Calculated properties

The P$_{O}$ defect in Li$_2$O (Pnma, #62) (12.5% P) was studied in PBEsol+D3, where its net spin magnetization integrated over the cell equals 1 μ_B and its maximum site-projected spin moment equals 0.529 μ_B. Within DFT-PBEsol, Mg$_2$CdSe$_2$Te (Cmc2$_1$, #36) is found to have an average volume per atom of 28.8 A^3/atom. A (10-10) film of La$_2$Pd$_6$Al (about 10 Å thick (on the ordered crystal's own axes), with Y for the outermost La) was studied in DFT-PBEsol, where its vacuum work function equals 3.76 eV. Within DFT-PBEsol, a (100)-oriented surface of FeCoPt (Imm2, #44) (5.3 Å film) is found to have a vacuum work function of 4.68 eV. A (001)-oriented surface of LaPb (I4$_1$/amd, #141) (16.6 Å film) was studied in DFT (r2SCAN), where its vacuum work function equals 2.90 eV. Within DFT-PBEsol, TiFeCuAl (F$\bar{4}$3m, #216) is found to have a formation energy from the elements of -0.33 eV per atom. Al$_2$SiSe (I$\bar{4}$2d, #122) was studied in DFT-PBEsol, where its elastic Debye temperature θ$_D$ equals 383.2 K. Ga$_2$Te$_5$ (I4/m, #87) was studied in hybrid DFT (HSE06), where its calculated minimum direct band gap equals 1.653 eV. In experiments on Ga2Te5 (I4/m), the smallest direct gap is 1.36 eV (film, optical absorption corrected for scattering).